{"compound": "Cu5O10P2", "space_group": "P-1", "method": "r2SCAN meta-GGA", "average volume per atom [Å³ per atom]": 11, "experimental value": "volume 11.35 Å³/atom (diffraction)"}